Computed values

Q: What does PBEsol give for intermetallic PdCu5Sn2 (Pm)?
A: The computed E_gap is 0.00 eV.

Q: What does WC give for intermetallic Mn2NiAuBi2 (R3m)?
A: The density of states within about 0.2 eV of the Fermi energy is 0.246 states/eV per atom, the spin polarization near the Fermi level is 46.63 % and the largest on-site spin moment is 4.037 Bohr magnetons.

Q: What does PET-OMat-S (machine-learned potential) give for KLaSn2S6 (P4/mmm)?
A: The softest optical mode frequency at q = 0 (negative if unstable) is -80.51 cm^-1.

Task: estimate the r²SCAN result for Li4MgPbO4 (C2/m) (remark: doubtful: it includes the strain energy of another functional's geometry).
Answer: E_f -1.88 eV/atom

Task: estimate the PBE result for PbSnSSe (P4/mmm) (uniaxial [110] strain of +1%).
Answer: volume per atom 27.7 Å^3/atom

Q: What does HSE06@PBE give for Ag2AlInTe4 (silver aluminum indium telluride) (I-4) ((001) biaxial strain, ε = -1.6%)?
A: The computed E_gap is 1.43 eV.

Q: What does PBEsol give for Li6TeO6 (R-3) ((0001) biaxial strain, ε = +2.4%) (remark: doubtful)?
A: The hole effective mass mh* harmonically averaged over directions is 6.391 m_e.

Task: estimate the PBE result for Fe3S4 (iron sulfide) (Fd-3m).
Answer: density of states within about 0.4 eV of the Fermi energy 0.975 states/eV per atom, spin polarization near the Fermi level -28.84 % and largest on-site spin moment 1.912 Bohr magnetons
Measurements on it find an ordered moment of 3 μB (for Fe, 10 K, neutron powder diffraction).

Q: What does EAM (force field) give for intermetallic Ag8Cu7Al (P3m1) (uniaxial [11-20] strain of +0.75%)?
A: The volume per atom is 15.2 Å^3/atom.

Q: What does LAK give for NaNiTe2 (sodium nickel telluride) (C2/c)?
A: The net spin moment is 0.18 Bohr magnetons per atom.

Q: What does PET-OMAD-S (machine-learned potential) give for InAlCO (P3m1) ((0001) biaxial strain, ε = +2.4%)?
A: The ΔE vs. the undeformed cell is 10.10 meV/atom and the ⟨σ∥⟩ (tension positive) is 4.720 GPa.

Q: What does PBE+D3(BJ) give for Hf2ZrS5Te (P3m1) (ε_biax = +2.4% in the (0001) plane, all other strains zero) (remark: doubtful)?
A: The density of states within about 0.2 eV of the Fermi energy is 0.136 states/eV per atom.